Computed values

PET-MAD-S 1.6 (machine-learned potential) predicts that BaCdBiF in P4/nmm (-1% uniaxial strain along [001]) has a strain energy per atom of 0.156 meV atom⁻¹ and a uniaxial normal stress (compression negative) of -0.174 GPa.
PET-OMat-S (machine-learned potential) predicts that Hf3W3Al2C4 in P3m1 has a K0 of 198 GPa.
WC predicts that AgGaSeS in I212121 (-3% biaxial strain in the (001) plane) has a calculated minimum vertical band gap of 0.664 eV. Measurements on AgGaSeS (alloy, I-42d) find a band gap of 2.33 eV (nanostructure, UV-vis absorption edge extrapolation).
PBE+D3(BJ) predicts that ordered MoS1.75Se0.25 in P3m1 (-1.5% biaxial strain in the (0001) plane) has a calculated minimum vertical band gap of 1.425 eV.
PBE gives KCrSe2 in R-3m (+0.5% biaxial strain in the (0001) plane) a net spin moment of 0.75 Bohr magnetons per atom. In experiments on unstrained KCrSe2 (R-3m), the saturation moment per atom is 0.6825 μB (in a saturating field, 2 K, vibrating-sample magnetometry).
PBEsol predicts that ordered Ta0.5Nb0.5C in P-6 (-0.8% biaxial strain in the (0001) plane) has a near-Fermi-level density of states (DOS, window half-width ≈ 0.4 eV) of 0.500 states/eV per atom, a strain energy per atom of 1.512 meV atom⁻¹ and a mean in-plane normal stress in the tension-positive convention of -2.876 GPa.
LDA predicts that SrBaHfTiO6 in P4/mmm has a calculated band-gap energy of 1.75 eV.
HSE06 predicts that CuH4CoO4 in P-1 has a calculated band-gap energy of 3.05 eV.
rigid-ion Morse (force field) gives SnO2 in P42/nmc a mean atomic volume of 11.8 A^3/atom. Experiment gives SnO2 (P42/mnm) a volume of 11.92 Å³/atom (diffraction).
MACE-MPA-0 (machine-learned potential) predicts that ordered HgSe0.5Te0.5 in P-4m2 (-3% uniaxial strain along [001]) has a lowest ω_opt(Γ) (< 0 if imaginary) of 20.04 cm^-1.
PBEsol gives Mg5ZnSe6 in C2/m (remark: without LO-TO splitting) a highest-frequency Γ mode without LO–TO splitting of 323 cm^-1.
PBEsol gives TiFe in Pm-3m a near-Fermi-level density of states (DOS, window half-width ≈ 0.2 eV) of 0.289 states/eV per atom and a Fermi-surface average of vF of 4.627 10⁵ m/s.
LDA predicts that CdPbSe2 in P4mm (at 4 GPa) has a near-Fermi-level density of states (DOS, window half-width ≈ 0.2 eV) of 0.209 states/eV per atom and a Fermi-surface average of vF of 4.357 10⁵ m/s.
PBE predicts that Sr4Ga2PN in Amm2 has a mean atomic volume of 28.9 A^3/atom.
MACE-MPA-0 (machine-learned potential) predicts that inverse spinel MgGa2O4 in Imma has a mean atomic volume of 10.5 A^3/atom.
LAK gives Sr2TeO5 in C2/c a calculated minimum vertical band gap of 3.507 eV.
MACE-MPA-0 (machine-learned potential) gives Sr2PbNbO6 in P4mm a ΔHf of -2.43 eV/atom.
HSE03 gives HfSiO4 in C2 a calculated minimum vertical band gap of 5.993 eV.
vdW-DF-cx gives cubic diamond (C) (-3% uniaxial strain along [001]) a mean atomic volume of 5.6 A^3/atom. Measurements on unstrained C (Fd-3m) find a volume of 5.67 Å³/atom (303 K, diffraction).
PBE gives theta-TaN in P-6m2 (+2.4% biaxial strain in the (0001) plane, other dimensions held) a DOS at the Fermi level of 0.037 states/eV per atom, a strain energy per atom of 31.53 meV atom⁻¹ and a mean in-plane normal stress in the tension-positive convention of 18.05 GPa.
EAM (force field) predicts that Ni in Cmcm has an E − E_fcc of 251.8 meV atom⁻¹.
PBEsol predicts that Cd3AsSb in Pm-3m has a theoretical density of 6.551 g/cm^3, an average distance from each atom to its closest neighbor of 2.780 Å, a lattice parameter a of 5.134 Å and a Cd-site bond length averaged over the 2 nearest neighbours of 2.567 Å.
PBE gives CoZn5O6 in P3m1 (+2% biaxial strain in the (0001) plane) a largest on-site spin moment of 2.664 μB.
mBJ gives CoZnCr4O8 in F-43m a largest on-site spin moment of 2.802 μB.